DFT results

orthorhombic strontium lanthanum gold sulfide SrLaAuS3 (space group Cmcm) was studied in r²SCAN+rVV10, where its atomic volume equals 24.2 Å^3/atom.

hexagonal Ni3Sn was studied in r²SCAN, where its atomic volume equals 12.5 Å^3/atom. As measured, it has a volume of 12.89 Å³/atom (diffraction).

The (111) facet of L12 YPt3 was studied in r²SCAN, where its WF equals 4.34 eV.

Within r²SCAN, monoclinic lithium carbide Li4C3 (space group C2/m) is found to have a shear modulus of 43 GPa and a Young's modulus (Y) of 104 GPa.

The (100) facet of tetragonal lithium copper gallium sulfide LiCuGa2S4 (space group I-4) was studied in r²SCAN+rVV10, where its surface energy per unit area equals 0.86 J/m^2.

Within r²SCAN+rVV10, rhombohedral indium gallium antimonide InGa4Sb5 (space group R3m) is found to have a shear modulus of 31 GPa and a Young's modulus (Y) of 78 GPa.

monoclinic barium hafnium nitride BaHf4N6 (space group P21/m) was studied in r²SCAN, where its compression modulus equals 143 GPa.

Within r²SCAN, the (112) facet of orthorhombic Sr-Pd-Cd compound SrPdCd2 (space group Cmcm) is found to have a WF of 3.18 eV.

orthorhombic sodium indium sulfide NaInS2 (space group Pna21) was studied in r²SCAN, where its shear modulus equals 11 GPa and its Young's modulus (Y) equals 29 GPa.

Ce5GeSb3 (space group P63/mcm) was studied in r²SCAN, where its atomic volume equals 29.5 Å^3/atom.

Within r²SCAN, rhombohedral Y2(SO4)3 (space group R-3c) is found to have a compression modulus of 49 GPa.

Within r²SCAN, quasi-harmonic to first order, LiNbO3-type ZnSnO3 (space group R3c) is found to have an axial thermal expansivity (1/c)(dc/dT) at room temperature from the r2SCAN meta-GGA of 8.7 10⁻⁶/K.

Within r²SCAN, monoclinic silver cadmium gallium telluride AgCdGaTe3 (space group Cm) is found to have a magnetic moment of 0.00 μB/atom.

AgAlTe2 (space group I-42d) was studied in r²SCAN+rVV10, where its atomic volume equals 30.2 Å^3/atom. In experiments on it, the volume is 29.31 Å³/atom (diffraction).

Within HSE06, tetragonal CsAuI2Br (space group I4/mmm) is found to have a calculated bandgap energy of 0.76 eV.

Within HSE06, rhombohedral silver gallium chromium oxide Ag8Ga7CrO16 (space group R-3m) is found to have a calculated bandgap energy of 2.09 eV.